B3LYP gives K2Cd(CN)4 (space group Fd-3m) a bulk elastic modulus of 15 GPa.
Measurements on Tl2TeBr6 (P4/mnc) find an optical gap of 2.06 eV (optical). PBE0 predicts that Tl2TeBr6 (space group P4/mnc) (on the r2SCAN+rVV10 structure) has a calculated band gap of 3.3 eV.